First-principles data

Measurements on Rb2ZrF6 (P-3m1) find a volume of 17.60 Å³/atom (diffraction). DFT-r2SCAN gives Rb<sub>2</sub>ZrF<sub>6</sub> in No. 63 an average volume per atom of 15.8 Å³ per atom.

DFT-r2SCAN gives ScRhIn in P-62m an average volume per atom of 18.6 Å³ per atom.

DFT-r2SCAN gives DyCr<sub>2</sub>Si<sub>2</sub> in No. 139 an average volume per atom of 16.9 Å³ per atom.

r2SCAN+rVV10 predicts that Rb3Pa2USe6 in C2/m has an average volume per atom of 30.6 Å³ per atom.